formula; space group; functional; volume [Å³/atom]; measured
LaPtGa; Pnma, #62; r²SCAN; 21.6; -
NaBa15Sn8Te24; P1; HSEsol; 38.8; -
InSiS3; P-31m, #162; r²SCAN; 23.0; -
Ti5NbC3; C2/m, #12; r²SCAN; 13.3; -
tetragonal BaTiO3; P4mm, #99; r²SCAN; 13.0; volume 12.86 Å³/atom (diffraction)
Zr3Ta2C5; R-3m, #166; r²SCAN+rVV10; 12.1; -
Ni6PtSb; Fm-3m; r²SCAN; 12.3; -
Zn3MnS4; P3m1, #156; r²SCAN+rVV10; 19.8; -